Calculated properties

1. inverse perovskite La3InO: r2SCAN lattice constant a 5.085 Å, density 6.913 g/cm³, mean distance to the nearest neighbour 2.753 Å; vs lab value: a = 5.19 Å (powder)